PBEsol run on HfNI (hafnium nitride iodide), freestanding sheet, +2% equibiaxial in-plane strain finished: electron affinity = 4.2 eV
r2SCAN+D3(BJ) run on cinnabar-type mercury selenide, +4.5% biaxial strain parallel to (10-10), zero out-of-plane strain finished: energy relative to the unstrained cell = 15.35 meV/atom, mean in-plane stress, positive in tension = 1.796 GPa
PBE run on ordered Hf0.25Ti0.75O2 (R-3m, #166) finished: hole mass (harmonic mean over directions) = 0.626 m_e
LDA run on K6IrCrF12 (R-3m, #166) finished: calculated band gap = 2.1 eV
PBEsol run on TiSiC2 (R3m, #160) finished: elastic constant C13 = 101.6 GPa, elastic constant C33 = 372.1 GPa, elastic constant C44 = 24.05 GPa
rev-vdW-DF2 run on GeSc2Se4, sheet, +1.5% biaxial strain in its plane (remark: doubtful) finished: ionization energy = 5.2 eV
rVV10 run on CuSn2ZnO4 (P4mm, #99), at 2 GPa finished: density of states within about 0.2 eV of the Fermi level = 0.237 states/eV per atom
PET-OMAD-S (machine-learned potential) run on C3Si5 (C2/c) finished: energy of formation = 0.1 eV/atom
PBEsol run on RbAgI2 (P-3m1, #164) finished: hole mass (harmonic mean over directions) = 0.834 m_e
HSE06 run on ordered Hg0.5Zn0.5Se (P3m1, #156), at 4.5 GPa finished: calculated band gap = 0.7 eV
r²SCAN run on CaPd5 (P6/mmm, #191), (0001) biaxial strain, ε = -1.6% finished: volume = 18 Å³/atom; vs measured: unstrained CaPd5 (P6/mmm): volume 16.15 Å³/atom (diffraction)
LDA run on ordered Sn0.5Ge0.5Te, freestanding sheet (remark: doubtful: it includes the strain energy of another functional's geometry) finished: energy of formation = 0.0 eV/atom
PBE0 run on SnO2 (tin dioxide) (P3_221, #154) finished: calculated band gap = 4.1 eV; vs measured: SnO2 (phase not stated): band gap 3.6 eV (macroscopic bulk)
PBEsol run on NaSc2FeO6 (R-3) finished: net moment = 0.3 μB/atom
RPBE run on ordered In0.5Al1.5O3 (Cm, #8), keeping the InGa3O6 lattice finished: hole mass (harmonic mean over directions) = 5.835 m_e
GFN1-xTB (tight binding) run on Ti3GeO8 (Cm), +3% biaxial strain in the (100) plane (remark: doubtful: it relaxed to a cell whose proportions differ from the given one's by over 8%) finished: hole mass (harmonic mean over directions) = 1.004 m_e, energy relative to the unstrained cell = 12.32 meV/atom, mean in-plane stress, positive in tension = 6.200 GPa